| compound | symmetry | measured | method | atomic volume [A^3/atom] |
|---|---|---|---|---|
| Al2InGaN4 | Pm | - | LDA | 12 |
| 2H-AuAlO2 | - | - | MACE-MPA-0 (machine-learned potential) | 12 |
| Na2AuSb | Cmcm | volume 25.62 Å³/atom (diffraction) | optB88-vdW | 26 |
| CoPtAuCu | Pmm2 | - | EAM (force field) | 13 |